Task: estimate the r²SCAN+U result for Tl2Ni2O7(130) [No. 5] (spin-unpolarized) (remark: may be polar).
Answer: surface energy 0.97 J/m^2

Q: What does r²SCAN give for Fe8Co3Ni [P-3m1]?
A: The ρ_calc is 8.24 g/cc, the ΔE vs. competing phases is 56 meV/atom, the cohesive energy is 4.77 eV atom⁻¹ and the Fermi-level density of states is 0.50 per eV per atom.

Task: estimate the r²SCAN result for Ba2BiCdO6(110) [No. 87].
Answer: surface energy 0.65 J/m^2

Q: What does Boltzmann transport at a constant relaxation time (r²SCAN's bands fitted to HSE06's, with spin-orbit coupling) give for arsenic trisulfide [No. 144] (temperature: 600, bands: hse06, doping: 21)?
A: The Seebeck coefficient at 600 K and an electron concentration of 10²¹ cm⁻³ in the constant relaxation time approximation is -95 uV/K, the m*_cond (n-type, n = 10²¹ cm⁻³, T = 600 K) is 1.08 m₀, the n-type Fermi surface complexity factor Nv*K* (10²¹ cm⁻³, 600 K) is 2.0, the peak thermoelectric power factor (PF) for electrons at 600 K with a constant relaxation time of 10 fs is 27.0 μW/(cm K²), the (S²σ)_max for electron doping along the highest-PF axis (CRTA, τ = 10 fs, T = 600 K) is 36.9 μW/(cm K²) and the best-to-worst-axis S²σ ratio at 600 K, at the electron concentration that maximises the best-axis S²σ is 1.7.

Q: What does r²SCAN+rVV10 give for (NO2)AlF4 [No. 14]?
A: The average volume per atom is 10.6 Å3/atom.

Task: estimate the r²SCAN+rVV10 result for RbTlIn2Se4 [No. 125].
Answer: incompressibility 29 GPa

Q: What does r²SCAN0 give for Sr2MgF6 [No. 164]?
A: The enthalpy of formation is -4.12 eV atom⁻¹.

Q: What does r²SCAN give for MoTc4Si3 [C2/m]?
A: The enthalpy of formation is -0.41 eV atom⁻¹.

Q: What does r²SCAN give for Mg2CoH6 [No. 225]?
A: The ρ_calc is 2.96 g/cc, the ΔE vs. competing phases is 39 meV/atom, the cohesive energy is 2.70 eV atom⁻¹ and the Fermi-level density of states is 0.12 per eV per atom.

Task: estimate the HSE result for ordered GeSe0.5S0.5 [No. 26].
Answer: theoretical E_gap 1.60 eV
As measured, GeSe0.5S0.5 (alloy, Pnma) has a band gap of 1.38 eV (polarised absorption and photoreflectance).

Task: estimate the r²SCAN result for KBa2SrTi2Ta2O12 [No. 166].
Answer: enthalpy of formation -3.26 eV atom⁻¹

Task: estimate the r²SCAN result for Al2SnO5 [No. 15].
Answer: enthalpy of formation -2.72 eV atom⁻¹

Task: estimate the isotropic Eliashberg theory in r²SCAN result for TiNb3V7Mo [No. 8].
Answer: isotropic Eliashberg Tc (r2SCAN, SOC-corrected where applicable) 0.7 K

Q: What does r²SCAN give for Pd3S8 [R-3]?
A: The magnetic moment per atom is 0.00 μB per atom.

Q: What does r²SCAN give for MgAl2Ti3O10 [No. 38]?
A: The incompressibility is 192 GPa.

Q: What does r²SCAN+rVV10 give for NaHf4S7 [No. 160]?
A: The enthalpy of formation is -1.71 eV atom⁻¹.

Task: estimate the r²SCAN result for Cr4AlSiB4 [No. 10].
Answer: incompressibility 244 GPa

Task: estimate the r²SCAN+rVV10 result for LiMgIn3As4(100) [No. 115].
Answer: surface energy 0.74 J/m^2

Task: estimate the r²SCAN result for gallium β-alumina (GaAl11O17).
Answer: ρ_calc 3.44 g/cc, ΔE vs. competing phases 62 meV/atom and cohesive energy 6.26 eV atom⁻¹

Q: What does r²SCAN give for Zr3Pt3Sb4 [No. 220]?
A: The low-frequency dielectric constant is 42.3.

Task: estimate the r²SCAN result for PtSi2 [No. 123].
Answer: vF (rms) 8.50 10⁵ m/s, plasma frequency along the a axis 5.71 eV, unscreened plasma frequency along b 5.71 eV and plasma energy along the c direction 5.79 eV

Task: estimate the r²SCAN result for Li4Al3Ge3Nb5O25 [No. 1].
Answer: magnetic moment per atom 0.00 μB per atom

Q: What does r²SCAN give for LaTcO5 [No. 63]?
A: The average volume per atom is 16.8 Å3/atom.

Task: estimate the r²SCAN+rVV10 with independent particles and HSE06's gap, at 589 nm result for K4BaU3O12 [Fmm2].
Answer: refractive-index anisotropy Δn at 589 nm (when below the direct energy gap) 0.023 and real part of the refractive index at 589 nm (provided the direct gap exceeds the photon energy) 1.90

Task: estimate the HSEsol result for KLiSn2Te3 [No. 186].
Answer: enthalpy of formation -0.64 eV atom⁻¹

Task: estimate the r²SCAN+rVV10 result for InAl2Sb3 [No. 156].
Answer: magnetic moment per atom 0.00 μB per atom

Task: estimate the r²SCAN result for SmScS3 [No. 62] (carriers: electrons, per-atom: 0.1).
Answer: SC transition temperature (r2SCAN, electron-doped, 0.1 e⁻/atom) 0.0 K, anisotropic Tc at a doping of 0.1 electrons per atom (r2SCAN) 0.0 K, r2SCAN electron-phonon coupling constant λ at a doping of 0.1 electrons per atom 0.24 and α²F-weighted log-average phonon energy from r2SCAN with 0.1 excess electrons per atom 18.2 meV

Task: estimate the r²SCAN, for the best-conducting or the mean polarisation result for BaN4 [No. 62].
Answer: lowest plasmon energy (best-conducting or mean polarization) 3.31 eV

Task: estimate the r²SCAN result for FeGeSi(110) [No. 64] (spin-unpolarized).
Answer: surface energy 1.43 J/m^2

Q: What does HSE give for scandium oxide [No. 167] (temperature: 300)?
A: The κL,c (300 K, BTE, HSE06) is 15.85 W/m·K.
In the lab, Sc2O3 (Ia-3) shows a thermal conductivity of 17 W/(m K) (polycrystal, 300 K).

Q: What does r²SCAN give for NaZrSe2 [No. 141]?
A: The second-largest principal plasma energy ħω_p as a fraction of the largest is 1, the solar absorption efficiency of a flat surface is 65 %, the visible light transmittance of a film 200 nm thick is 4 %, the plasmonic quality factor −ε1/ε2 at 555 nm is 0.00, the reflectance (555 nm) is 18 % and the reflectance difference between polarizations at 555 nm is 5 points.

Q: What does HSE06 with spin-orbit coupling where it matters, over all directions give for Al3BC [No. 194]?
A: The electron band mass is 0.27 m₀.